Simulation summary

With HSE06 hybrid DFT, we obtain for tetragonal Be2GeO4 (I-42d) a computed direct gap E_g^dir of 6.05 eV, a calculated density of 4.25 g cm⁻³ and a ΔE vs. competing phases of 74 meV per atom. When Be2GeO4 (R-3) is measured, the density is 3.868 g/cm³.

With r2SCAN+rVV10, we obtain for CsRbPd2Te4 (P2/c) an average volume per atom of 35 Å³ per atom.

Calculations on NaNbS2 (P63/mmc) with HSE06 hybrid DFT yield a computed direct gap E_g^dir of 1.82 eV.

With r2SCAN meta-GGA, we obtain for NaScS2 (R-3m) an electronic part of the relative permittivity (ε_el) of 5.50.

With r2SCAN meta-GGA, we obtain for monoclinic CoSbTe (P21/c) a calculated density of 8.16 g cm⁻³, a ΔE vs. competing phases of -20 meV per atom, a cohesive energy of the solid of 3.36 eV per atom and a density of states at the Fermi energy of 0.21 per eV per atom. In experiments on CoSbTe (marcasite type, Pnnm), the density is 8.11 g/cm³ (298 K, X-ray density).

With r2SCAN meta-GGA, we obtain for delta-Y2S3 a largest principal effective mass of holes of 2.53 m₀, an energy separation between the highest and second-highest valence bands at the VBM k-point of 0.22 eV, a smallest direct gap between the first and second conduction bands near the band edge of 0.09 eV, a smallest energy separation to the next band among states near the valence band maximum of 0.14 eV, an energy separation between the CBM and the opposite-spin conduction band edge of 0.00 eV and an energy separation between the VBM and the opposite-spin valence band edge of 0.00 eV.

Calculations on trigonal Sc3Be8P8 (P-3m1) with r2SCAN meta-GGA yield an enthalpy of formation of -0.8 eV per atom.

Calculations on monoclinic TaH3As2O9 (C2) with r2SCAN meta-GGA yield a computed direct gap E_g^dir of 3.99 eV.

With HSE06 hybrid DFT, we obtain for SrAu2(SO4)4 (C2/c) a computed direct gap E_g^dir of 3.58 eV.

Calculations on orthorhombic Li2PbSn2 (Cmmm) with r2SCAN meta-GGA yield a net magnetization of 0.0 μB per atom.

Calculations on orthorhombic Cs7S4I8 (C222) with r2SCAN+rVV10 yield a calculated density of 4.11 g cm⁻³, a ΔE vs. competing phases of 33 meV per atom, a cohesive energy of the solid of 2.85 eV per atom and a density of states at the Fermi energy of 0.00 per eV per atom.

Calculations on orthorhombic AgZn4Al (Cmmm) with the learned potential PET-MAD, at its own relaxed structure and not DFT's yield a MLIP-relaxed volume of 14.99 Å³ per atom, a formation energy from a machine learning potential at its own optimized geometries of 0.006 eV per atom and an energy relative to competing phases from a machine-learning potential at its own optimized geometries of 45 meV per atom.

Calculations on hexagonal RbYI3 (P63/mmc) with r2SCAN+rVV10 yield a net magnetization of 0.0 μB per atom.

With DFT (PBE), we obtain for orthorhombic Nb3Ru5 (Cmmm) a net magnetization of 0.0 μB per atom.

Calculations on rhombohedral RbAgSb2Te4 (R-3m) with r2SCAN+rVV10 yield a net magnetization of 0.0 μB per atom.

With r2SCAN meta-GGA, we obtain for monoclinic Na4Ba3SrH12 (Pm) a static dielectric constant ε_0 of 12.

With HSE06 hybrid DFT, we obtain for orthorhombic Ac3AlS6 (Cmc21) a computed E_g of 3.4 eV.

Calculations on monoclinic Sr4NiPdCu2 (Pm) with anisotropic Eliashberg theory in r2SCAN yield a T_c (anisotropic Eliashberg, r2SCAN) of 0.0 K.

Calculations on tetragonal Li2PbSiS4 (I-42m) with r2SCAN meta-GGA yield a computed direct gap E_g^dir of 2.70 eV. When it is measured, the band gap is 2.51 eV (tetragonal).

Calculations on AgGa (R-3m) with r2SCAN meta-GGA yield an average volume per atom of 17 Å³ per atom. In the lab, AgGa (Pm-3m) shows a volume of 15.94 Å³/atom (diffraction).

Calculations on cubic Ba2PbWO6 (Fm-3m) with a calculation of effective masses (r2SCAN on HSE06's structure, without spin-orbit coupling) yield a hole effective mass in the lightest direction of 0.37 m₀, a largest principal effective mass of holes of 0.37 m₀, an energy separation between the highest and second-highest valence bands at the VBM k-point of 1.96 eV, a minimum CB to CB+1 separation ΔE_min around the CBM of 0.65 eV and a smallest energy separation to the next band among states near the valence band maximum of 1.84 eV.

Calculations on hexagonal Hf2Zr3Ir3H (P63/mcm) with PBEsol, Reuss's bound at 300 K yield a PBEsol Reuss bulk modulus K_R at 300 K of 169.8 GPa.

Calculations on hexagonal KICl2 (P63/mmc) with HSE06 hybrid DFT yield a computed E_g of 2.6 eV.

With r2SCAN, from the optical spectrum, we obtain for Y2MgPt (Fm-3m) a conduction-electron plasma energy of 2.75 eV.

With HSE06 hybrid DFT, we obtain for hexagonal KTaO2 (P-6m2) a computed E_g of 2.0 eV.

With r2SCAN meta-GGA, we obtain for orthorhombic Ac3GaN (Pnma) an average volume per atom of 29 Å³ per atom.

With r2SCAN+rVV10, we obtain for Janus SnSeS (P3m1) a computed E_P at the smallest direct gap of 0.33 eV.

With r2SCAN meta-GGA, we obtain for Ge3TeI2Br2 (C2) a net magnetization of 0.0 μB per atom.

Calculations on tetragonal CsHgCl3 (P4/mbm) with r2SCAN meta-GGA yield an ε_∞ (r2SCAN) of 3.98.

Calculations on tetragonal Na5PrW4O16 (I41/a) (treated as non-magnetic) with r2SCAN meta-GGA yield an enthalpy of formation of -2.5 eV per atom.

Calculations on rhombohedral PbGeSe2 (R3m) with HSE06 hybrid DFT yield a computed direct gap E_g^dir of 0.67 eV.

Calculations on hexagonal CsZnSb (P63/mmc) with r2SCAN+rVV10 yield a calculated density of 4.97 g cm⁻³, a ΔE vs. competing phases of -89 meV per atom and a cohesive energy of the solid of 2.26 eV per atom.